Al₂Te₃ (I4₁md)
functional: WC
volume: 34.6 Å³/atom

Al2SSe2 (Imm2)
functional: PET-OMat-S (machine-learned potential)
energy of formation: -0.91 eV/atom

Mg₄RhCu (I422)
functional: AM05
density of states within about 0.2 eV of the Fermi level: 0.242 states/eV per atom

YMn2Si2 (I4/mmm), on the lattice of ScMn2Si2
functional: hybrid DFT (HSE06)
net moment: 1.54 μB/atom

In₅GaAl₂O₁₂ (P1), (100) in-plane biaxial strain of +2%
functional: TM
computed band gap: 1.74 eV

HfMoS₃Te (P3m1), in the unit cell of TiMoS₃Te
functional: hybrid DFT (HSE06)
density of states within about 0.2 eV of the Fermi level: 0.210 states/eV per atom

HfTa₂TiN₂ (Pm)
functional: SevenNet-l3i5 (machine-learned potential)
remark: without LO-TO splitting
top optical phonon: 521 cm-1

PtAg5 (P-6m2)
functional: LDA (VWN)
density of states within about 0.2 eV of the Fermi level: 0.336 states/eV per atom

Ta3Nb4 (I4/mmm)
functional: DFT (PBEsol)
density of states within about 0.2 eV of the Fermi level: 1.472 states/eV per atom

Y₂PdAg (P4/mmm), (110) in-plane biaxial strain of +2%
functional: PET-OMat-S (machine-learned potential)
lowest optical phonon at the zone centre (negative if imaginary): 67.93 cm⁻¹

Ba2AlNbO6 (Fm-3m)
functional: r2SCAN+rVV10
energy of formation: -3.31 eV/atom

RbCoF₆ (R-3m), in the unit cell of RbIrF₆
functional: DFT-LDA
density of states within about 0.2 eV of the Fermi level: 0.807 states/eV per atom
spin polarisation near the Fermi level: -100 %
largest spin moment on one atom: 1.295 μB

Mg3ZnO4 (Pmmm), at 4 GPa
functional: r2SCAN+rVV10
computed band gap: 3.90 eV

Cd₂MgCaSe₄ (P2/m)
functional: DFT (r2SCAN)
computed smallest direct gap: 1.273 eV

Mo2ReSSe5 (Cm), -2.4% biaxial strain in the (001) plane
functional: optB86b-vdW
computed band gap: 0.00 eV

Al₂WO₆ (P-31m)
functional: DFT (PBEsol)
elastic Debye temperature: 799.9 K

hexagonal GaS, uniaxially strained by -1.5% along [0001]
functional: PBEsol on HSE06 bands+SOC
electron mobility at 300 K (mean over directions): 51.87 cm²/(V s)
electron mobility at 300 K (along the stress): 37.54 cm²/(V s)
electron mobility at 300 K (across the stress, on average): 59.04 cm²/(V s)
hole mobility at 300 K (mean over directions): 84.14 cm²/(V s)
hole mobility at 300 K (along the stress): 193.9 cm²/(V s)
hole mobility at 300 K (across the stress, on average): 29.25 cm²/(V s)
experiment: GaS (P63/mmc): electron mobility = 25 cm²/(V s) (single crystal, 298 K, Hall mobility, n-type, under illumination, photo-Hall effect); unstrained GaS (P63/mmc): hole mobility = 80 cm²/(V s) (295 K)

AlGa₃P₂AsSb (Pmm2)
functional: PET-MAD-S 1.6+D3(BJ) (machine-learned potential)
energy of formation: -0.42 eV/atom

YPbO₂Cl (I4mm)
functional: hybrid DFT (HSE06)
density: 6.054 g/cm³
mean distance to the nearest neighbour: 2.427 Å
lattice constant a: 3.896 Å
lattice constant c: 13.14 Å
mean distance from the Y site to its 4 nearest neighbours: 2.203 Å

TiAuIn₂ (P4/mmm)
functional: SevenNet-0 (machine-learned potential)
bulk modulus: 91 GPa

La₃YTe₄F₄ (P2/m)
functional: DFT (r2SCAN)
mean electron mass: 0.52 m_e

BaSrZn₂O₄ (Pmn2₁)
functional: rigid-ion Morse (force field)
bulk modulus: 91 GPa

Ca₂MoO₅ (C2)
functional: DFT (PBEsol)
bulk modulus: 80 GPa

InGeBi (Cm)
functional: hybrid DFT (HSE06)
computed band gap: 0.00 eV

InAl₃P₄ (P-43m)
functional: GFN1-xTB (tight binding)
volume: 22.7 Å³/atom

C54 TiGe2 (Fddd), -0.5% uniaxial strain along [001]
functional: DFT (r2SCAN)
lowest optical phonon at the zone centre (negative if imaginary): 96.45 cm⁻¹

CsBaSbBr6 (P312)
functional: DFT (r2SCAN)
energy of formation: -1.70 eV/atom

NiAs-type NbS (P6₃/mmc), uniaxially strained by +2% along [1-100]
functional: DFT-LDA
remark: without LO-TO splitting
top optical phonon: 404 cm-1

InCl₂Br (C2/m), [010]–[001] shear strain: +3%
functional: r2SCAN+D3(BJ)
remark: without LO-TO splitting
top optical phonon: 282 cm-1

ZrS₂ (C2/m)
functional: DFT (r2SCAN)
lowest optical phonon at the zone centre (negative if imaginary): 70.91 cm⁻¹
mean lattice thermal conductivity at 300 K: 3.399 W/(m K)
mean lattice thermal conductivity at 300 K with a single isotope of each element: 3.420 W/(m K)
experiment: ZrS2 (P-3m1): thermal conductivity = 2.22 W/(m K)

SrCaPtAu (C2)
functional: AM05
computed band gap: 0.00 eV

HfSiGe2O8 (Cmmm), on the lattice of HfTiGe2O8
functional: DFT (PBEsol)
computed band gap: 1.67 eV